DFT results

| compound | symmetry | case | theory | remark | result | experiment |
|---|---|---|---|---|---|---|
| Sb4Te3 | R-3m | Fe substituting for Sb (site 2 of 4), 1 in 32 | r²SCAN+rVV10 | - | lattice parameter along the a axis 4.280 Å; lattice parameter c 84.16 Å; ⟨d⟩ from the doped site to its 6 NNs 2.866 Å; ΔV/V (per-atom volumes) -1.414 % | - |
| ScNi2Zn | P4/mmm, tetragonal | - | DFT (r2SCAN) | - | lattice parameter along the a axis 3.126 Å; lattice parameter c 5.549 Å | - |
| V4Pt | R-3m, rhombohedral | - | DFT (r2SCAN) | - | lattice parameter along the a axis 4.235 Å; lattice parameter c 13.05 Å; volumetric mass density 9.805 g/cm3; mean nearest-neighbour distance 2.520 Å; minimum nearest-neighbour distance 2.427 Å | - |
| LiPbBr3 | P2_1/m, monoclinic | Cu incorporated on the Pb sublattice, 1/6 substitution | hybrid DFT (HSE06) | - | lattice parameter along the a axis 7.430 Å; b 4.350 Å; lattice parameter c 10.25 Å; ⟨d⟩ from the doped site to its 6 NNs 2.743 Å; ΔV/V (per-atom volumes) -2.274 % | - |
| InGa3Te4 | P6_3mc, hexagonal | Al incorporated on the Ga sublattice (site 3 of 3), 1/18 substitution | r²SCAN+D3(BJ) | - | lattice parameter along the a axis 4.126 Å; lattice parameter c 34.46 Å; ⟨d⟩ from the doped site to its 4 NNs 2.617 Å; ΔV/V (per-atom volumes) 0.079 % | - |
| triclinic copper tungstate | - | Se incorporated on the W sublattice, 1/4 substitution | DFT (r2SCAN) | not the ground state | lattice parameter along the a axis 4.670 Å; b 4.821 Å; lattice parameter c 5.811 Å; ⟨d⟩ from the doped site to its 6 NNs 1.837 Å; ΔV/V (per-atom volumes) -2.785 % | - |
| V3S4 | P63/m | Te substituting for S (4-fold site), 1 in 16 | DFT (r2SCAN) | - | lattice parameter along the a axis 9.194 Å; lattice parameter c 3.251 Å; ⟨d⟩ from the doped site to its 4 NNs 2.694 Å; ΔV/V (per-atom volumes) 1.690 % | - |
| ScCoAl5 | P4/mmm, tetragonal | - | DFT (r2SCAN) | - | lattice parameter along the a axis 4.104 Å; lattice parameter c 6.622 Å | - |
| Sr2ZrTiO6 | C2/m, monoclinic | Ba incorporated on the Sr sublattice, 1/6 substitution | DFT (r2SCAN) | - | lattice parameter along the a axis 9.846 Å; b 5.694 Å; lattice parameter c 5.715 Å; ⟨d⟩ from the doped site to its 5 NNs 2.763 Å; ΔV/V (per-atom volumes) 1.185 % | - |
| Cd3ZnSn2O8 | Imm2 | Ga substituting for Sn, 1 in 4 | DFT (r2SCAN) | - | lattice parameter along the a axis 6.295 Å; b 6.345 Å; lattice parameter c 9.203 Å; ⟨d⟩ from the doped site to its 6 NNs 2.045 Å; ΔV/V (per-atom volumes) -2.183 % | - |
| Sr2RuTlO6 | C2/m, monoclinic | Ba incorporated on the Sr sublattice, 1/6 substitution | DFT (r2SCAN) | not the ground state | lattice parameter along the a axis 9.962 Å; b 5.799 Å; lattice parameter c 5.840 Å; ⟨d⟩ from the doped site to its 5 NNs 2.759 Å; ΔV/V (per-atom volumes) 1.074 % | - |
| c-Zr3N4 | I-43d | - | DFT-PBEsol | - | lattice parameter along the a axis 6.703 Å | a = 6.74 Å (powder) |
| alpha-germanium telluride | R3m, rhombohedral | Mo incorporated on the Ge sublattice, 1/16 substitution | DFT (r2SCAN) | - | lattice parameter along the a axis 4.185 Å; lattice parameter c 10.89 Å; ⟨d⟩ from the doped site to its 6 NNs 2.928 Å; ΔV/V (per-atom volumes) -1.752 % | - |
| Zr3In | I4/mmm | - | DFT (r2SCAN) | - | lattice parameter along the a axis 4.370 Å; lattice parameter c 9.437 Å | - |
| MnCoGe | P6_3/mmc, hexagonal | - | DFT-PBEsol | - | lattice parameter along the a axis 4.022 Å; lattice parameter c 5.020 Å | a = 4.087, c = 5.316 Å (hexagonal Ni2In-type, X-ray diffraction) |
| Sr4Bi2O | P2_1/m, monoclinic | - | hybrid DFT (HSE06) | - | lattice parameter along the a axis 7.073 Å; b 7.415 Å; lattice parameter c 9.875 Å | - |